Computed values

PET-OMat-S (machine-learned potential) predicts that ordered Cd0.5Zn0.5S0.5Se0.5 in Pmm2 has a cell volume per atom of 24.8 Å³/atom.
PBE predicts that HgCd5S3TeSe2 in Pm has a cell volume per atom of 29.0 Å³/atom.
r2SCAN predicts that InSb in P4/mmm has a cell volume per atom of 27.2 Å³/atom. As measured, InSb (F-43m) has a volume of 34.12 Å³/atom (diffraction).
PBEsol predicts that Hf2CN in R-3m has a cell volume per atom of 11.8 Å³/atom.